Simulation summary

According to DFT-HSE06, NaSiB6 in Cmce has a calculated min. direct gap of 3.22 eV.
At the DFT-HSE06 level, silver palladium platinum sulfide (Ag2PdPtS4) in C2/m shows a calculated min. direct gap of 1.44 eV, a density of 6.48 g/cm3 and an E_hull (compound itself excluded from the hull) of 46 meV atom⁻¹.
According to DFT-HSE06, sodium cadmium phosphide (Na4CdP2) in I212121 has a calculated min. direct gap of 1.11 eV.
According to DFT-HSE06, K2Na2LiIn5O10 in R-3m has a calculated min. direct gap of 3.73 eV.
At the DFT-HSE06 level, Sr2AgInAsPH2 in Pmna shows a calculated min. direct gap of 1.76 eV.
At the r2SCAN+U level, K2FeO3 in C2/c shows a calculated min. direct gap of 1.08 eV.
At the DFT-HSE06 level, Li5SbO5 in C2/m shows a calculated min. direct gap of 5.27 eV.
At the DFT-HSE06 level, Ga8Ge2As8H9Cl8F in P3m1 shows a calculated min. direct gap of 1.56 eV and a calculated band gap including spin-orbit coupling of 1.44 eV.
According to HSEsol, Li4MgPtS4 in P-1 (no spin) has a calculated min. direct gap of 2.49 eV and a density of 3.71 g/cm3.
According to DFT-HSE06, lanthanum manganese bismuth oxide (LaMnBiO) in P4/nmm has a calculated min. direct gap of 1.23 eV, a density of 7.63 g/cm3 and an E_hull (compound itself excluded from the hull) of -69 meV atom⁻¹.
At the DFT-HSE06 level, vanadium dioxide in P4/nmm shows a calculated min. direct gap of 3.56 eV.
At the DFT-HSE06 level, zinc tungsten nitride (Zn3WN4) in P-43m shows a calculated min. direct gap of 3.60 eV and a calculated band gap including spin-orbit coupling of 3.13 eV. In the lab, Zn3WN4 (Pmn21) shows a band gap of 4.0 eV (powder, diffuse reflectance).